Crystal; Space group; Case; Theory; Remark; Result; lab value
tetragonal BaFCl; No. 129; -; PBEsol+D3; -; hole mass (harmonic mean over directions) 1.421 m_e; -
orthorhombic AsTaO₄; No. 65; pressurized to 1.5 GPa; GLLB-SC; -; hole mass (harmonic mean over directions) 1.686 m_e; -
trigonal Cd₂ZnSe₃; No. 156; (11-20) plane strained biaxially by -0.75%; PBEsol; -; "hole mass (harmonic mean over directions) 0.190 m_e; energy relative to the unstrained cell 0.852 meV/atom; mean in-plane stress, positive in tension -0.596 GPa"; -
Mo2SSe3; P-6m2; -1.5% biaxial strain in the (0001) plane; GFN1-xTB (tight binding); doubtful: it relaxed to a cell whose proportions differ from the given one's by over 8%; "hole mass (harmonic mean over directions) 1.544 m_e; energy relative to the unstrained cell 4.371 meV/atom; mean in-plane stress, positive in tension -2.474 GPa"; -
tetragonal Tl₂InGaSe₄; No. 121; -; PBEsol; doubtful: the gap is so narrow that the bands may be inverted; hole mass (harmonic mean over directions) 0.429 m_e; -
trigonal PbTi₂SiO₈; No. 156; -; rVV10; doubtful; hole mass (harmonic mean over directions) 4.702 m_e; -
ScInO3; R3c; +1.5% biaxial strain in the (10-10) plane, other dimensions held; PBE; -; hole mass (harmonic mean over directions) 1.715 m_e; -
hexagonal Mg₂PCl; No. 187; -; r2SCAN; doubtful; hole mass (harmonic mean over directions) 0.709 m_e; -
rhombohedral Li₂TaSbO₆; No. 146; -; LDA; -; hole mass (harmonic mean over directions) 2.107 m_e; -
orthorhombic ZnSiO₃ (zinc metasilicate); No. 72; +1.2% uniaxial strain parallel to [001]; PBE; -; "hole mass (harmonic mean over directions) 1.628 m_e; energy relative to the unstrained cell 1.118 meV/atom; uniaxial stress, positive in tension 2.085 GPa"; -
monoclinic MgZn₅S₆; No. 8; pressurized to 8 GPa; PBE; -; hole mass (harmonic mean over directions) 0.510 m_e; -
Sr2PbTiO6; P4/mmm; -; PBE; -; hole mass (harmonic mean over directions) 1.325 m_e; -
monoclinic Cd₂P₂O₇ (cadmium pyrophosphate); No. 12; -; r2SCAN; -; hole mass (harmonic mean over directions) 1.470 m_e; -
cubic CaSO₄ (calcium sulfate); No. 216; +2% uniaxial strain parallel to [111]; PBE; doubtful; hole mass (harmonic mean over directions) 3.982 m_e; -
hexagonal WS₂ (tungsten disulfide); No. 194; (0001) plane strained biaxially by +1.2%; PBE; -; hole mass (harmonic mean over directions) 0.581 m_e; WS2 (single-layer 2H, P63/mmc): hole mass = 0.45 m_e (monolayer, doped, 85 K, ARPES)
orthorhombic CsCu₂Cl₃; No. 63; -; PBEsol; -; hole mass (harmonic mean over directions) 3.084 m_e; -
willemite-II silicon nitride; -; (110) plane strained biaxially by -1.5%; PBEsol; doubtful; hole mass (harmonic mean over directions) 1.264 m_e; -
cubic ZrI₄ (zirconium tetraiodide); No. 215; under biaxial strain of +2% in the (001) plane, other dimensions fixed; LDA; doubtful; hole mass (harmonic mean over directions) 1.057 m_e; -
matlockite-type SrFCl; No. 129; -1.5% uniaxial strain parallel to [100]; LDA; -; hole mass (harmonic mean over directions) 1.384 m_e; -
monoclinic TaNbO₅; No. 6; (001) plane strained biaxially by +1%; PBEsol; doubtful; hole mass (harmonic mean over directions) 2.161 m_e; -
SnHf3O8; P3m1; +1.5% biaxial strain in the (0001) plane; SCAN; doubtful; hole mass (harmonic mean over directions) 1.786 m_e; -
In2AlAs2Sb; Imm2; -; r2SCAN; -; hole mass (harmonic mean over directions) 0.088 m_e; -
ZrPtS₂Se₂; -; 2D sheet, uniaxially strained by +4.5% along a shortest lattice vector; MS2; -; "hole mass (harmonic mean over directions) 0.542 m_e; energy relative to the unstrained cell 17.23 meV/atom; uniaxial stress, positive in tension 3.402 N/m"; -
c-zirconia; -; -; PBE+rVV10L; -; hole mass (harmonic mean over directions) 0.709 m_e; -